First-principles data

According to PET-OMat-S (machine-learned potential), L10 FeNi in P4/mmm, No. 123 (+3% biaxial strain in the (110) plane) has an average volume per atom of 11.4 Å³/atom. In experiments on unstrained FeNi (P4/mmm), the volume is 11.49 Å³/atom (diffraction).
At the DFT-PBE level, ILiO4 in I41/a, No. 88 (remark: doubtful) shows a directional harmonic mean hole mass ⟨1/mh*⟩⁻¹ of 8.472 m₀.
At the DFT-PBE level, ordered Hf0.5Zr0.5O2 in P-4m2, No. 115 (+1.2% biaxial strain in the (001) plane) (remark: without LO-TO splitting) shows a highest phonon wavenumber at q = 0 (without LO–TO splitting) of 618 cm^-1.
According to r2SCAN+rVV10, W2SSeTe2 in P3m1 has an average volume per atom of 22.3 Å³/atom.
According to DFT-PBE, CuMo3 in R-3m, No. 166 has a c-axis resistivity–mean free path product of 16.02 10⁻¹⁶ Ω m².
At the MACE-MPA-0 (machine-learned potential) level, Na2O4PbTi in I-4m2, No. 119 shows a lowest zone-center optical phonon frequency (negative if imaginary) of -401.4 cm^-1.
According to DFT-PBE, Ge2PdRu in P21, No. 4 (+1.2% biaxial strain in the (001) plane) (remark: doubtful) has a DOS within ~0.2 eV of EF of 0.201 states/eV per atom.
According to DFT (LDA), LiAuTaCl6 in R3 (-3% uniaxial strain along [1-100]) (remark: doubtful: the average over energy may be far from the value at the Fermi level itself, and can even change the other way) has a DOS within ~0.2 eV of EF of 0.610 states/eV per atom.